Relaxed structures from a DFT study of InAs (F-43m) with N on 3.12% of the As sites (5.6×10²⁰ cm⁻³); periodic array of neutral dopants, at the undoped r2SCAN+rVV10 lattice

They can include metastable forms, forms that only their symmetry keeps from distorting, and reference structures, such as a clean host or a free molecule. Many lattices were held, and may come from another functional.

A doped cell (31 As, 32 In and 1 N atoms), relaxed in r2SCAN on the undoped crystal's lattice:
64
Lattice="12.1647 0 0 0 12.1647 0 0 0 12.1647" pbc="T T T"
As 1.522 1.521 1.519
As 7.605 1.523 1.519
As 4.558 4.557 1.522
As 10.655 4.558 1.516
As 1.526 7.606 1.52
As 7.606 7.605 1.52
As 4.558 10.656 1.518
As 10.653 10.655 1.521
In 9.127 6.083 3.042
In 6.084 9.127 3.042
In 3.041 0.003 3.053
In 9.159 0.013 3.074
In 0.003 3.041 3.052
In 6.05 3.031 3.075
In 3.034 6.05 3.075
In 0.012 9.16 3.072
As 4.487 1.532 4.635
As 10.721 1.513 4.634
As 1.529 4.49 4.634
As 7.604 4.555 4.568
As 4.559 7.6 4.569
As 10.654 7.609 4.567
As 1.513 10.719 4.636
As 7.608 10.654 4.569
In 6.07 0.004 6.082
In 9.139 3.04 6.082
In 6.052 6.048 6.095
In 0.003 6.072 6.082
In 3.043 9.135 6.081
In 9.162 9.161 6.093
In 0.221 0.219 6.298
In 2.823 2.828 6.297
N 1.525 1.523 7.602
As 7.604 1.521 7.602
As 4.488 4.49 7.594
As 10.718 4.49 7.609
As 1.522 7.605 7.602
As 7.607 7.606 7.603
As 4.489 10.718 7.609
As 10.722 10.721 7.594
In 2.83 0.218 8.907
In 0.218 2.826 8.902
In 9.138 0.003 9.121
In 6.072 3.042 9.12
In 3.041 6.073 9.123
In 9.162 6.052 9.113
In 0.005 9.139 9.121
In 6.05 9.161 9.111
As 4.49 1.515 10.57
As 10.721 1.532 10.567
As 1.513 4.487 10.568
As 7.609 4.556 10.634
As 4.557 7.609 10.636
As 10.656 7.604 10.637
As 1.533 10.72 10.568
As 7.603 10.654 10.635
In 0.004 0.004 12.149
In 6.051 0.013 12.128
In 9.161 3.033 12.129
In 0.015 6.05 12.13
In 3.035 9.162 12.13
In 3.041 3.043 12.152
In 6.084 6.082 12.162
In 9.126 9.126 12.163
